Simulation summary

At the MS-PBEl level, Sc4PtZnAlGa (No. 160) shows a density of states within about 0.2 eV of the Fermi level of 0.495 states/eV per atom.

At the r2SCAN+rVV10 level, TiWIrCu (No. 6) shows a density of states within about 0.2 eV of the Fermi level of 0.565 states/eV per atom.

According to hybrid DFT (HSE06), BaCoSn3 (I4mm) has a density of states within about 0.2 eV of the Fermi level of 0.341 states/eV per atom.

According to rMS-RPBEl, CoRuAgCu (No. 25) has a density of states within about 0.2 eV of the Fermi level of 0.733 states/eV per atom, a mean Fermi velocity of 3.823 10⁵ m/s, a spin polarisation near the Fermi level of -6.09 % and a largest spin moment on one atom of 1.887 μB.

According to DFT (r2SCAN), Hf2CSe MAX phase (+0.8% biaxial strain in the (0001) plane) has a density of states within about 0.2 eV of the Fermi level of 0.169 states/eV per atom, an energy relative to the unstrained cell of 2.149 meV/atom and a mean in-plane stress, positive in tension of 2.736 GPa.

At the DFT (PBEsol) level, ordered Ta0.625Nb0.375 (No. 123) (+0.75% biaxial strain in the (001) plane) shows a density of states within about 0.2 eV of the Fermi level of 1.449 states/eV per atom and a mean in-plane stress, positive in tension of 2.048 GPa.

According to OFR2, ordered Zr1.5Ti1.5Ir (No. 155) has a density of states within about 0.2 eV of the Fermi level of 1.232 states/eV per atom.

At the DFT (r2SCAN) level, AgInGa5 (No. 123) (-1.2% biaxial strain in the (110) plane) shows a density of states within about 0.2 eV of the Fermi level of 0.377 states/eV per atom, an energy relative to the unstrained cell of 0.013 meV/atom and a mean in-plane stress, positive in tension of -0.322 GPa.

At the DFT (r2SCAN) level, Co2Pd2Cu (I4mm) shows a density of states within about 0.2 eV of the Fermi level of 0.698 states/eV per atom, a spin polarisation near the Fermi level of -53.47 %, a largest spin moment on one atom of 2.094 μB and an orbital moment of the most magnetic element of 0.097 μB.

At the DFT (r2SCAN) level, MnFeCo3PtNi2 (No. 10) (+2.4% biaxial strain in the (001) plane) shows a density of states within about 0.2 eV of the Fermi level of 0.624 states/eV per atom, a spin polarisation near the Fermi level of -53.48 % and a largest spin moment on one atom of 3.479 μB.

According to MS1, Rh3CuAl4 (No. 123) has a density of states within about 0.2 eV of the Fermi level of 0.219 states/eV per atom.

At the DFT (r2SCAN) level, hexagonal Cr2N (+3% uniaxial strain along [1-100]) shows a density of states within about 0.2 eV of the Fermi level of 0.982 states/eV per atom, an energy relative to the unstrained cell of 8.572 meV/atom and a uniaxial stress, positive in tension of 9.954 GPa.

At the DFT (LDA) level, L10 NiFe (+2.25% shear strain between [001] and [110]) shows a density of states within about 0.2 eV of the Fermi level of 0.745 states/eV per atom, a mean Fermi velocity of 3.905 10⁵ m/s, a spin polarisation near the Fermi level of -11.55 % and a largest spin moment on one atom of 2.390 μB. Experimentally, unstrained NiFe (alloy, Fm-3m) has an ordered moment of 2.6 μB (for Fe, neutron diffuse scattering).

At the BLYP level, Ca2Ag (No. 139) shows a density of states within about 0.2 eV of the Fermi level of 0.948 states/eV per atom and a mean Fermi velocity of 4.054 10⁵ m/s.

At the DFT (PBEsol) level, CoAg5 (No. 123) shows a density of states within about 0.2 eV of the Fermi level of 0.680 states/eV per atom, a spin polarisation near the Fermi level of -64.94 %, a largest spin moment on one atom of 1.775 μB and an orbital moment of the most magnetic element of 0.136 μB.

At the mBEEF level, Ti2Ag (No. 139) (-0.75% uniaxial strain along [001]) shows a density of states within about 0.2 eV of the Fermi level of 0.499 states/eV per atom and a mean Fermi velocity of 4.030 10⁵ m/s.